We ran HSE06 on fergusonite YNbO4 (C2/c) (+1.12% shear strain between [100] and [010]) and found that its nearest-neighbor distance averaged over all atoms is 1.942 Å, its min. O–1NN distance is 1.841 Å and its distance from O to its farthest first-shell neighbor is 1.912 Å.
We ran rVV10 on TaPt3Se8 (C2/m) (pressure: 8 GPa) and found that its atomic volume is 20.2 Å3/atom.
We ran RPA@r²SCAN on La2Te2S (R-3m) and found that its formation energy is -1.77 eV atom⁻¹.
When titanium nitride (TiN) (P-6m2) is calculated with MS2, the atomic volume is 9.8 Å3/atom. In experiments on TiN (Fm-3m), the volume is 9.49 Å³/atom (diffraction).
We ran r²SCAN on BaPdPt2O6 (Cmmm) (on the lattice of SrPdPt2O6) (remark: doubtful: two programs disagree under PBEsol) and found that its Hill-averaged Poisson ratio is 0.407 and its polycrystalline longitudinal sound velocity is 5.404 km s⁻¹.
We ran revTPSS on Cs4Te3Se (Pm) and found that its energy at which optical absorption first reaches 10 per micrometre is 1.833 eV, its reflectance R at λ = 589 nm is 20.52 %, its RI at 589 nm is 2.304, its k (589 nm) is 0.824, its RI at 193 nm is 1.439 and its k (193 nm) is 1.316.
We ran GGA-PBEsol on TaFe3 (Fm-3m) and found that its density ρ is 11.75 g/cm^3, its nearest-neighbor distance averaged over all atoms is 2.519 Å, its lattice constant a is 5.818 Å and its mean distance between the iron site and the 12 closest atoms is 2.649 Å.
We ran rev-vdW-DF2 on Zr3SSe2Te3 (P3m1) and found that its density of states N(E) averaged over approximately EF ± 0.2 eV is 0.274 states/eV per atom.